Crystal & Space group & System & Theory & Remark & Result & experiment \\
\hline
tetragonal TaVS$_5$ & I4mm & under an applied pressure of 0.5 GPa & DFT-PBEsol & - & density of states within about 0.2 eV of the Fermi level 0.565 states/eV per atom & - \\
skutterudite IrSb$_3$ & - & - & HSEsol & - & theoretical band gap 0.65 eV & - \\
orthorhombic ordered W$_{0.75}$Mo$_{0.25}$Se$_2$ & Imm2 & biaxially strained by -1.6% in the (010) plane & MACE-MPA-0+D3(BJ) (machine-learned potential) & - & volume 20.1 Å³/atom & - \\
tetragonal SrTiO$_3$ & P4mm & - & DFT-PBEsol & - & volume 11.8 Å³/atom & SrTiO3 (Pm-3m): volume = 11.91 Å³/atom (diffraction) \\
monoclinic ZnSiN$_2$ & P2$_1$/c & - & DFT-HSE06 & - & theoretical smallest direct gap 4.590 eV & - \\
tetragonal RbNi$_2$As$_2$ & I4/mmm & - & DFT-PBE & without LO-TO splitting & top optical phonon 251 cm-1 & - \\
trigonal MnCoNi & P3m1 & biaxially strained by -3% in the (0001) plane & DFT-PBEsol & doubtful & net moment 0.14 μB/atom & - \\
monoclinic ordered HfTa$_{0.5}$Nb$_{0.5}$C$_2$ & C2/m & - & DFT-r2SCAN & - & shortest distance from Ta to its first shell of neighbours 2.242 Å; longest distance from Ta to its first shell of neighbours 2.244 Å & - \\